Q: What does DFT (PBEsol) give for LaB6 in Pm-3m (ε = +3% along [001], all other strain components zero)?
A: The resistivity ρ at 300 K is 8.4 uOhm cm.
Experiment gives unstrained LaB6 (simple cubic, CsCl-type, Pm-3m) a resistivity of 15 μΩ cm (293 K).

Task: estimate the DFT (PBEsol) result for AlAg2Li in Fm-3m.
Answer: unit-cell parameter a 6.237 angstrom, density ρ 6.834 g/cc and ⟨dNN⟩ 2.701 angstrom
When it is measured, a = 6.316 Å (diffraction).

Task: estimate the DFT (PBEsol) result for delafossite InAgO2 in R-3m (+1% (0001) biaxial strain).
Answer: elastic modulus C33 307.3 GPa, elastic modulus C44 11.90 GPa, elastic strain energy 1.386 meV/atom, average in-plane stress (tensile positive) 1.876 GPa and isotropic Poisson ratio (VRH) 0.378

Q: What does DFT (PBEsol) give for Cd2ZnTe3 in I-4m2?
A: The calculated smallest valence-to-conduction band gap at the same k-point is 0.750 eV.